Simulation summary

C18H16S2 (#14), under 1.5 GPa pressure / r2SCAN+D3(BJ) / unit-cell edge length a 11.93 Å / b-axis lattice constant 7.548 Å / c-axis length 7.548 Å / crystallographic density D_x 1.537 g cm⁻³ / mean nearest-neighbor separation 1.189 Å / minimum distance from H to its nearest neighbors 1.080 Å
gadolinium vanadate (#141), -0.8% uniaxial deformation along [001] / DFT-PBEsol / unit-cell edge length a 7.208 Å / c-axis length 6.250 Å / crystallographic density D_x 5.568 g cm⁻³ / mean nearest-neighbor separation 1.813 Å / minimum distance from Gd to its nearest neighbors 2.332 Å / maximum first-shell bond length around gadolinium 2.429 Å [experimental value: unstrained GdVO4 (I41/amd): a = 7.19, c = 6.33 Å (diffraction); unstrained GdVO4 (zircon, I41/amd): density 5.48 g/cm³ (single crystal)]
Ta2WVTe8 (P3m1), -0.8% biaxial strain in the (0001) plane / r2SCAN+rVV10 / unit-cell edge length a 3.608 Å / c-axis length 28.25 Å / crystallographic density D_x 8.434 g cm⁻³ / mean nearest-neighbor separation 2.753 Å / minimum distance from V to its nearest neighbors 2.710 Å / maximum first-shell bond length around vanadium 2.711 Å
Zr4HfC4P (#139) / DFT-r2SCAN / unit-cell edge length a 3.427 Å / c-axis length 23.98 Å / crystallographic density D_x 7.339 g cm⁻³ / mean nearest-neighbor separation 2.325 Å